Crystal & Symmetry & Theory & Remark & Energy of formation [eV/atom] & lab value \\
\hline
cubic potassium tantalate & - & vdW-DF3-opt2 & - & -2.89 & formation enthalpy -1408 kJ/mol (perovskite, powder, calorimetry) \\
B4C (boron carbide) & Cm, no. 8 & RPBE & - & -0.09 & B4C (R-3m): formation enthalpy -71.1 kJ/mol (298.15 K) \\
orthorhombic LaGaO3 & Pnma & rev-vdW-DF2 & - & -2.85 & - \\
spinel mercury chromium sulfide & - & r2SCAN+D4 & - & -0.89 & - \\
La3CuO2S3 & Pnma, no. 62 & r2SCANh & - & -2.74 & - \\
coloradoite (mercury telluride) & - & HSE06+D3 & - & -0.20 & formation enthalpy -32.2 kJ/mol (cubic, 298 K) \\
rutile iron(II) fluoride & - & BLYP & - & -2.08 & formation enthalpy -715 kJ/mol, or -2.47 eV/atom (powder, 298.15 K, solid-electrolyte EMF at 897-1098 K) \\
InSb2Se4Br & C2/m, no. 12 & hybrid DFT (HSE06) & - & -0.47 & - \\
kesterite-type copper zinc germanium selenide & - & DFT-PBEsol & - & -0.34 & - \\
BaSnS2 & P21/c & vdW-DF2 & it relaxed far from the starting structure & -1.51 & - \\
HgF (mercurous fluoride) & I4/mmm, no. 139 & vdW-DF3-opt2 & - & -1.26 & formation enthalpy -485 kJ/mol for Hg2F2, or -1.26 eV/atom (298 K) \\
RbBi2 & Fd-3m & MS2 & - & -0.36 & - \\
chalcopyrite TlCuSe2 & - & DFT (r2SCAN) & - & -0.30 & formation enthalpy -97.22 kJ/mol (298 K, EMF with liquid electrolyte) \\
m-gallium telluride & - & rev-vdW-DF2 & - & -0.33 & formation enthalpy -78.8 kJ/mol, or -0.40835 eV/atom (298 K, calorimetry) \\
SrHfO3 (strontium hafnate) & Pnma, no. 62 & DFT (r2SCAN) & - & -3.65 & formation enthalpy -3.6969 eV/atom (298 K) \\
K4Nb2S11 & Pca21 & revPBE & - & -0.89 & - \\